{"compound": "GaAs", "space_group": "P63mc, hexagonal", "system": "on the lattice of InAs", "method": "GFN1-xTB (tight binding)", "remark": "without LO-TO splitting", "maximum zone-center phonon frequency (no LO-TO splitting) [cm-1]": 167, "measured": "unstrained GaAs (F-43m): highest zone-centre phonon = 267.5 cm⁻¹ (zone-centre TO phonon)"}
{"compound": "Ti2W3", "space_group": "C2/m, monoclinic", "method": "MACE-MPA-0 (machine-learned potential)", "remark": "without LO-TO splitting", "maximum zone-center phonon frequency (no LO-TO splitting) [cm-1]": 235}
{"compound": "BiScO3", "space_group": "P4mm", "system": "at 5 GPa", "method": "DFT-r2SCAN", "remark": "without LO-TO splitting", "maximum zone-center phonon frequency (no LO-TO splitting) [cm-1]": 652}
{"compound": "Cd2PbSnS4", "space_group": "Cmmm, orthorhombic", "method": "DFT-PBEsol", "remark": "without LO-TO splitting", "maximum zone-center phonon frequency (no LO-TO splitting) [cm-1]": 257}
{"compound": "Zn2SeTe", "space_group": "P3m1", "system": "+1% biaxial strain in the (0001) plane", "method": "DFT-PBEsol", "remark": "without LO-TO splitting", "maximum zone-center phonon frequency (no LO-TO splitting) [cm-1]": 212}
{"compound": "CaF2", "space_group": "Fm-3m", "system": "+2% biaxial strain in the (001) plane", "method": "WC", "remark": "without LO-TO splitting", "maximum zone-center phonon frequency (no LO-TO splitting) [cm-1]": 319, "measured": "unstrained CaF2 (fluorite, Fm-3m): highest zone-centre phonon = 323 cm⁻¹ (single crystal, 300 K, Raman spectroscopy)"}
{"compound": "ZnGeHf2P4", "space_group": "I-4, tetragonal", "method": "PET-MAD-S 1.6 (machine-learned potential)", "remark": "without LO-TO splitting", "maximum zone-center phonon frequency (no LO-TO splitting) [cm-1]": 362}
{"compound": "Sc2AlGa3N6", "space_group": "Cm, monoclinic", "method": "DFT-PBE", "remark": "without LO-TO splitting", "maximum zone-center phonon frequency (no LO-TO splitting) [cm-1]": 671}
{"compound": "tetragonal SrC2", "system": "-3% uniaxial strain along [110]", "method": "PET-OMAD-S (machine-learned potential)", "remark": "without LO-TO splitting", "maximum zone-center phonon frequency (no LO-TO splitting) [cm-1]": 1855, "measured": "unstrained SrC2 (I4/mmm): highest zone-centre phonon = 1850 cm⁻¹ (powder)"}
{"compound": "La2ScAlO6", "space_group": "Fm-3m, cubic", "method": "MACE-MPA-0 (machine-learned potential)", "remark": "without LO-TO splitting", "maximum zone-center phonon frequency (no LO-TO splitting) [cm-1]": 768}
{"compound": "CuPt-ordered GaAlAs2", "space_group": "R3m, rhombohedral", "system": "+3% uniaxial strain along [1-100], other dimensions held", "method": "DFT-PBE", "remark": "without LO-TO splitting", "maximum zone-center phonon frequency (no LO-TO splitting) [cm-1]": 341}
{"compound": "Sn2HfRuO6", "space_group": "Fm-3m, cubic", "method": "SevenNet-l3i5 (machine-learned potential)", "remark": "without LO-TO splitting", "maximum zone-center phonon frequency (no LO-TO splitting) [cm-1]": 845}
{"compound": "PbHfH6", "space_group": "R-3m, rhombohedral", "method": "PET-OMat-S (machine-learned potential)", "remark": "without LO-TO splitting", "maximum zone-center phonon frequency (no LO-TO splitting) [cm-1]": 1091}
{"compound": "BaSrOS", "space_group": "R3m, rhombohedral", "method": "DFT-PBE", "remark": "without LO-TO splitting", "maximum zone-center phonon frequency (no LO-TO splitting) [cm-1]": 298}
{"compound": "PbGeSTe", "space_group": "R3m, rhombohedral", "method": "PET-OMat-S (machine-learned potential)", "remark": "without LO-TO splitting", "maximum zone-center phonon frequency (no LO-TO splitting) [cm-1]": 191}
{"compound": "zinc-blende ZnS", "space_group": "F-43m", "system": "+2.4% uniaxial strain along [111], other dimensions held", "method": "DFT-PBEsol", "remark": "without LO-TO splitting", "maximum zone-center phonon frequency (no LO-TO splitting) [cm-1]": 271, "measured": "unstrained ZnS (F-43m): highest zone-centre phonon = 278 cm⁻¹ (at 16 K, by Raman scattering)"}
{"compound": "antifluorite Li2Se", "method": "PBE+D3(BJ)", "remark": "without LO-TO splitting", "maximum zone-center phonon frequency (no LO-TO splitting) [cm-1]": 387}
{"compound": "NbTi2Si6", "space_group": "C222, orthorhombic", "method": "MACE-MPA-0 (machine-learned potential)", "remark": "without LO-TO splitting", "maximum zone-center phonon frequency (no LO-TO splitting) [cm-1]": 397}
{"compound": "hcp Cu", "system": "+2.4% biaxial strain in the (11-20) plane", "method": "ADP (force field)", "remark": "without LO-TO splitting", "maximum zone-center phonon frequency (no LO-TO splitting) [cm-1]": 235}
{"compound": "CdZnO2", "space_group": "P-4m2, tetragonal", "system": "-1.5% uniaxial strain along [100]", "method": "DFT-PBEsol", "remark": "without LO-TO splitting", "maximum zone-center phonon frequency (no LO-TO splitting) [cm-1]": 503}
{"compound": "Ru2PtNi", "space_group": "P3m1, trigonal", "method": "PET-OMat-S (machine-learned potential)", "remark": "without LO-TO splitting", "maximum zone-center phonon frequency (no LO-TO splitting) [cm-1]": 270}
{"compound": "CsCl-type PdLi", "system": "+2% biaxial strain in the (001) plane, other dimensions held", "method": "DFT-PBEsol", "remark": "without LO-TO splitting", "maximum zone-center phonon frequency (no LO-TO splitting) [cm-1]": 377}
{"compound": "Ni3Sb", "space_group": "P63/mmc, hexagonal", "system": "+0.5% biaxial strain in the (0001) plane", "method": "DFT-PBEsol", "remark": "without LO-TO splitting", "maximum zone-center phonon frequency (no LO-TO splitting) [cm-1]": 268}
{"compound": "TaRhRu2", "space_group": "P4/mmm, tetragonal", "method": "DFT-PBEsol", "remark": "without LO-TO splitting", "maximum zone-center phonon frequency (no LO-TO splitting) [cm-1]": 218}